Task: estimate the r2SCAN0 result for FeGe(OH)₆ [P1].
Answer: cell volume per atom 7.5 Å³/atom

Q: What does RPBE give for zircon-type dysprosium vanadate (remark: 4f levels left out)?
A: The calculated minimum direct energy gap is 2.92 eV.
Experimentally, it has a band gap of 3.65 eV (powder, diffuse reflectance).

Task: estimate the vdW-DF-cx result for hexagonal vanadium disilicide.
Answer: cell volume per atom 12.6 Å³/atom
When it is measured, the volume is 12.82 Å³/atom (diffraction).

Q: What does SCAN give for CaSnSiO₅ [C2/c]?
A: The calculated minimum direct energy gap is 4.28 eV.

Task: estimate the r2SCAN+U result for Ba₃NiSb₂O₉ [P6₃mc].
Answer: heat of formation -2.34 eV/atom

Task: estimate the optB86b-vdW result for cubic strontium fluoride.
Answer: aggregate shear modulus 34.2 GPa, polycrystalline Young's modulus E 88.4 GPa, polycrystalline Poisson's ratio ν 0.294, elastic tensor component C11 123 GPa, elastic tensor component C12 45.7 GPa and elastic tensor component C13 45.7 GPa
When it is measured, the shear modulus is 35 GPa (cubic, polycrystal, 293 K), the Young's modulus is 89.91 GPa (single crystal), the Poisson's ratio is 0.29 (cubic, polycrystal, 293 K), the C11 is 123.5 GPa (fluorite, single crystal, 300 K, ultrasonic) and the C12 is 45 GPa (single crystal).

Q: What does LAK give for LiGaS2 [Pna21] (on the r2SCAN structure)?
A: The calculated energy band gap is 4.04 eV.
Experimentally, it has a band gap of 3.93 eV (300 K, optical absorption).

Q: What does r2SCANh give for sinoite (disilicon dinitride oxide)?
A: The bulk modulus B is 140 GPa.